Simulation summary

| Formula | Space group | experiment | Theory | Calculated bandgap energy [eV] |
|---|---|---|---|---|
| K2AuAs | Cmcm | - | HSE | 1.51 |
| Cu1 Na1 O2 | #63 | - | HSE | 2.48 |
| Sb2O2(CO3) | Cc | - | HSE | 4.71 |
| B2 Ba1 S4 | #97 | - | HSE | 3.42 |
| As1 Cd2 I2 Li1 | #119 | - | HSE | 1.92 |
| H2 Si1 | #62 | - | HSE | 3.84 |
| LuPt2In | Fm-3m | - | r²SCAN | 0.00 |
| F3 Hg1 K1 | #221 | - | HSE | 2.27 |
| PbMg2F6 | P-31m | - | r2SCAN+rVV10 | 5.71 |
| Li6Ca2CdO6 | R-3 | - | HSE | 5.07 |
| GaAl4N5 | P3m1 | - | HSE | 4.55 |
| Bi1 Br1 Cd1 O2 | #63 | Bi1 Br1 Cd1 O2 (alloy, I4/mmm): band gap = 2.76 eV (nanostructure, diffuse reflectance) | r2SCAN+D4 | 2.26 |